Simulation summary

tetragonal YPd2Si2 (space group I4/mmm) by DFT (r2SCAN) → volume 17 Å³/atom
tetragonal Al2CS (space group I-42d) by DFT (r2SCAN) → volume 15 Å³/atom
Heusler Co2MnSi (space group Fm-3m) by DFT (r2SCAN) → volume 11 Å³/atom; vs measured: volume 11.09 Å³/atom (diffraction)
ZnRh2O4 (space group Fd-3m) by hybrid DFT (HSE06) → volume 11 Å³/atom; vs measured: volume 11.12 Å³/atom (diffraction)
Zr5CSb3 (space group P63/mcm), no spin by DFT (r2SCAN) → volume 20 Å³/atom
CoAl7W8O32 (space group Cm) by r2SCAN+U → volume 10 Å³/atom
cubic Lu3InO (space group Pm-3m) by DFT (r2SCAN) → volume 20 Å³/atom
hexagonal TbRhSn (space group P-62m) by DFT (r2SCAN) → volume 21 Å³/atom
tetragonal Zn3Ga2Ge3N8 (space group P-4) by DFT (r2SCAN) → volume 11 Å³/atom
NdTiGe (space group P4/nmm) by DFT (r2SCAN) → volume 23 Å³/atom; vs measured: volume 22.06 Å³/atom (diffraction)
cubic In3AlAs4 (space group P-43m) by r2SCAN+rVV10 → volume 27 Å³/atom
trigonal Ni5Ga6 (space group P-3m1) by DFT (r2SCAN) → volume 13 Å³/atom